PBEsol gives orthorhombic La3SnN in Imm2 a volume of 27 Å³/atom. HSE12 gives NiCu in Pmma a volume of 11 Å³/atom. BEEF-vdW gives monoclinic ordered In0.75Al0.25As in Pm a volume of 28 Å³/atom. PET-MAD-S 1.6+D3(BJ) (machine-learned potential) predicts that rhombohedral Ir4SeS3F4 in R3m has a volume of 16 Å³/atom. When Mn3Sn (P63/mmc) is measured, the volume is 15.77 Å³/atom (diffraction). r2SCAN+rVV10 gives Ni3Sn-type Mn3Sn a volume of 16 Å³/atom. PET-OMAD-S+D3(BJ) (machine-learned potential) predicts that cubic CuAu3I4 in P-43m has a volume of 30 Å³/atom. BEEF-vdW predicts that monoclinic MgCd2AsClI2 in Pm has a volume of 37 Å³/atom. GFN1-xTB (tight binding) gives tetragonal Al8NP7 in P-4m2 (pressurized to 6 GPa) a volume of 19 Å³/atom. r2SCAN+D3(BJ) predicts that rhombohedral CaZn2TeO6 in R3 has a volume of 12 Å³/atom. vdW-DF gives orthorhombic Zr2N in Pnnm a volume of 17 Å³/atom. When LaNbO4 (C2/c) is measured, the volume is 13.85 Å³/atom (diffraction). HSE06 gives LaNbO4 in I41/amd a volume of 16 Å³/atom. SG4 gives hexagonal Ca3SeC3 in P-6m2 (ε_[0001] = -0.75%, uniaxial) a volume of 18 Å³/atom. r²SCAN gives monoclinic La2S2Po in C2/m a volume of 31 Å³/atom. HSE06 predicts that monoclinic CdInGaSe2Te2 in C2 (pressurized to 2 GPa) has a volume of 30 Å³/atom. HSE06 gives La2PtCu in Amm2 (-3.6% biaxial strain in the (100) plane) a volume of 25 Å³/atom. PET-OMAD-S (machine-learned potential) gives tetragonal ZrTe4 in P4/mcc a volume of 31 Å³/atom. HSE06 predicts that rhombohedral LiFeSn2O6 in R3 (remark: not the ground state) has a volume of 11 Å³/atom. PBEsol predicts that tetragonal Cu2HgSnTe4 in I-42m has a volume of 29 Å³/atom. PET-OMAD-S (machine-learned potential) gives trigonal Cd2Zn4S3Te3 in P3m1 a volume of 25 Å³/atom. AM05 predicts that monoclinic ordered AgGaS1.5Te0.5 in C2 has a volume of 23 Å³/atom. PET-MAD-S 1.6+D3(BJ) (machine-learned potential) gives rhombohedral InNH2 in R3m a volume of 14 Å³/atom. MACE-MPA-0 (machine-learned potential) gives tetragonal Ti3RhMn2 in P4/mmm a volume of 14 Å³/atom. LDA predicts that MgNb2B6 in P6/mmm has a volume of 9 Å³/atom. vdW-DF2 gives tetragonal ordered CaSe0.5Te0.5 in P4/mmm a volume of 31 Å³/atom.